First-principles data

formula & symmetry & case & experiment & method & remark & result \\
\hline
FrScSe$_2$ & P6$_3$/mmc, #194 & substitutional radium impurity at the francium site (Ra$_{\mathrm{Fr}}$), 1/8 substitution & - & DFT-r2SCAN & - & computed widest band gap in the vicinity of the Fermi level 1.677 eV; computed electronic gap between occupied and empty levels 0.000 eV \\
Hf$_6$MnZr$_2$ & P$\bar{6}$2m, #189 & substitutional tantalum impurity at the zirconium site (Ta$_{\mathrm{Zr}}$), 1/6 substitution & - & DFT-PBEsol & - & substitutional energy 0.28 eV \\
(11$\bar{2}$0) AlO$_6$ScY$_2$ surface & R$\bar{3}$, #148 & 5.5 Å thick film & - & DFT-r2SCAN & - & surface energy σ 1.23 J/m2 \\
(001) N$_3$ScW surface & P2$_1$/m, #11 & 7.5 Å thick film & - & HLE16 & - & ionization potential 6.69 eV \\
(11$\bar{2}$0) InSe$_2$Y surface & R3m, #160 & 6.1 Å thick film & - & HISS & - & computed electronic band gap 2.18 eV \\
(10$\bar{1}$0) CaCuIn surface & P$\bar{6}$2m, #189 & 12.7 Å thick film & - & r2SCAN+SOC & - & density of states within about 0.2 eV of the Fermi energy 0.555 states/eV per atom \\
Pt$_2$Sn$_3$ & P6$_3$/mmc, #194 & substitutional vanadium impurity at the tin site (6-fold site), 5.56% V substitution & - & PBEsol+DMFT & - & largest long-lived d-shell local moment in the paramagnetic state 2.902 Bohr magnetons; largest instantaneous d-electron local moment 3.160 Bohr magnetons \\
tetragonal RhMoZr6(100) surface & I4/mmm & t_film = 4.6 Å & - & DFT-PBEsol & - & density of states within about 0.2 eV of the Fermi energy 1.114 states/eV per atom \\
(11$\bar{2}$0) AsLaSbY surface & R3m, #160 & 10.8 Å thick film & - & vdW-DF-cx & doubtful: it includes the strain energy of another functional's geometry & surface energy σ 1.31 J/m2 \\
HfTi4C5 & I4/mmm & (110) surface, 6.6 Å film & - & PET-MAD-S 1.6 (machine-learned potential) & - & surface energy σ 1.91 J/m2 \\
(010) Ca$_6$S$_5$ surface & C2/m, #12 & 6.0 Å thick film & - & DFT-PBEsol & - & EA 2.56 eV \\
Ni$_2$PdSn$_4$ & C2/m, #12 & - & - & BEEF-vdW & - & density of states within about 0.2 eV of the Fermi energy 0.385 states/eV per atom \\
GePt$_2$ & P31m, #157 & - & - & DFT-PBEsol & - & cell length a 6.760 angstrom; cell parameter along the c axis 3.460 angstrom \\
NiCuTe & F-43m & - & - & DFT-PBEsol & - & bulk modulus K 120 GPa \\
NaO$_7$P$_2$Y & P2$_1$, #4 & substitutional lithium impurity at the sodium site (Li$_{\mathrm{Na}}$), 1/4 substitution & - & DD-r2SCANH & - & computed widest band gap in the vicinity of the Fermi level 9.507 eV; computed electronic gap between occupied and empty levels 9.507 eV \\
BaCaCdAsBi & Cmc21 & - & - & PET-OMAD-S (machine-learned potential) & - & average volume per atom 30.6 Å^3/atom \\
WCr3Al2C2 & P3m1 & (11-20) surface, 7.2 Å film & - & DFT-r2SCAN & doubtful & magnetic moment per atom 0.69 Bohr magnetons per atom \\
Mg3CrN4 & Pmn21 & Si substituting for N (site 1 of 3), 6.25% Si & - & PBEsol+DMFT & - & largest long-lived d-shell local moment in the paramagnetic state 1.057 Bohr magnetons; largest instantaneous d-electron local moment 1.958 Bohr magnetons \\
Si$_2$Ti & P2$_1$/m, #11 & - & Si2Ti (Fddd): Debye temperature = 662 K (single crystal, calorimetric, T^3 term of the specific heat) & DFT-PBEsol & - & Debye temperature from elastic constants 721.0 K \\
C$_2$V$_3$ & Cmcm, #63 & substitutional titanium impurity at the vanadium site (Ti$_{\mathrm{V}}$) (4-fold site), 1/18 substitution & - & DFT-r2SCAN & - & substitutional energy -0.11 eV \\
C$_5$Ta$_3$V$_2$ & R$\bar{3}$m, #166 & neutral carbon vacancy defect (Va$_{\mathrm{C}}$) (next to 6 V), supercell of 40 atoms & - & r2SCAN+D3(BJ) & - & density of states within about 0.4 eV of the Fermi energy 0.413 states/eV per atom \\
(110) GaNiPdTi surface & F$\bar{4}$3m, #216 & 4.2 Å thick film & - & DFT-PBEsol & - & computed electronic band gap 0.00 eV \\
CaO$_7$Ti$_2$Zr & C2, #5 & - & - & DFT-HSE06 & - & computed widest band gap in the vicinity of the Fermi level 5.478 eV; computed electronic gap between occupied and empty levels 5.478 eV \\
InGaSSe & P3m1 & sheet, 4 layers & - & HSE06+D3 & - & mean nearest-neighbour distance 2.495 angstrom; thickness between the outermost atoms 29.90 angstrom; mean interlayer spacing ⟨d⟩ 8.310 angstrom \\
Cu$_2$SSiTe$_3$Zn & Cm, #8 & substitutional selenium impurity at the tellurium site (Se$_{\mathrm{Te}}$) (site 1 of 2), 1/12 substitution & - & PET-OMat-S (machine-learned potential) & - & substitutional energy -0.28 eV \\
BaLa$_2$Zn$_3$ & P4/mmm, #123 & neutral zinc vacancy defect (v$_{\mathrm{Zn}}$) (13-fold site), supercell of 24 atoms & - & DFT-PBEsol & - & density of states within about 0.4 eV of the Fermi energy 0.954 states/eV per atom \\
Au$_4$CaGa$_3$Sr$_2$ & P$\bar{4}$m2, #115 & - & - & DFT-PBEsol & - & density of states within about 0.4 eV of the Fermi energy 0.487 states/eV per atom \\
(101) BaFGaSb surface & P4/nmm, #129 & 8.3 Å thick film & - & optB88-vdW & - & ionization potential 4.05 eV \\
monoclinic O$_4$PbSe & - & neutral lead vacancy defect (v$_{\mathrm{Pb}}$), supercell of 24 atoms & undoped O4PbSe (P21/c): band gap = 4.3 eV (powder, diffuse reflectance) & DFT-HSE06 & - & computed widest band gap in the vicinity of the Fermi level 2.686 eV; computed electronic gap between occupied and empty levels 1.538 eV \\
chalcopyrite CuBSe2 & I-42d & - & - & DFT-r2SCAN & - & bulk modulus K 98 GPa \\
La$_6$PS$_5$ & C2/m, #12 & - & - & DFT-PBEsol & - & bulk modulus K 88 GPa \\
GeSiTi$_2$V$_2$ & P4mm, #99 & neutral germanium vacancy defect (Va$_{\mathrm{Ge}}$), vs. pure elements, 24 atoms/cell & - & DFT-HSE06 & doubtful: it includes the strain energy of another functional's geometry & formation energy 4.34 eV \\